DFT results

We ran r2SCAN on high quartz (O2Si) (remark: doubtful) and found that its volume is 13.7 Å³/atom. Measurements on it find a volume of 13.23 Å³/atom (diffraction).
When cubic CaO3Sn (under 10 GPa) is calculated with PET-MAD-S 1.6+D3(BJ) (machine-learned potential), the volume is 12.2 Å³/atom. Measurements on CaO3Sn (Pm-3m) at ambient pressure find a volume of 10.97 Å³/atom (diffraction).
When AsSiTa in P4/nmm is calculated with r2SCAN, the volume is 16.1 Å³/atom. In the lab, it shows a volume of 16.03 Å³/atom (diffraction).
We ran PBEsol on CuNa3O2 in Ibam and found that its volume is 13.6 Å³/atom.
When Ge4Ni2PdPt in Pm (-1% uniaxial deformation along [001]) is calculated with MACE-MPA-0 (machine-learned potential), the volume is 15.2 Å³/atom.
We ran PBEsol on Au3P in P-3m1 and found that its volume is 17.7 Å³/atom.
We ran LDA on AlGa2P3 in P3m1 (+1% uniaxial deformation along [0001]) and found that its volume is 20.2 Å³/atom.
When chernovite (AsO4Y) (-0.8% uniaxial deformation along [100]) is calculated with PBE, the volume is 13.5 Å³/atom. Measurements on unstrained AsO4Y (I41/amd) find a volume of 12.40 Å³/atom (diffraction).
We ran MACE-MPA-0 (machine-learned potential) on ZrOS in P-4m2 and found that its volume is 19.2 Å³/atom. In the lab, ZrOS (P213) shows a volume of 15.40 Å³/atom (diffraction).
We ran Stillinger-Weber (force field) on Cd6S3Se2Te in P31m (+3% uniaxial deformation along [1-100]) and found that its volume is 27.6 Å³/atom.
We ran MACE-MPA-0+D3(BJ) (machine-learned potential) on N7Sc6Y in C2/m and found that its volume is 11.7 Å³/atom.
We ran r2SCAN on pyrochlore O7Sc2Si2 in Fd-3m (under 6 GPa) and found that its volume is 8.9 Å³/atom. When O7Sc2Si2 (C2/m) at ambient pressure is measured, the volume is 11.47 Å³/atom (diffraction).
We ran PBE+U on Rb3VTi7O17 in Cm and found that its volume is 13.6 Å³/atom.
We ran LDA on N2NbZr in P-6m2 ((0001) in-plane biaxial strain of +3%) and found that its volume is 11.3 Å³/atom.
We ran MEAM (force field) on hcp Mg and found that its volume is 23.2 Å³/atom. In experiments on it, the volume is 23.24 Å³/atom (diffraction).
When ordered Ge0.75Si0.25 in P-4m2 is calculated with PET-OMAD-S (machine-learned potential), the volume is 22.0 Å³/atom.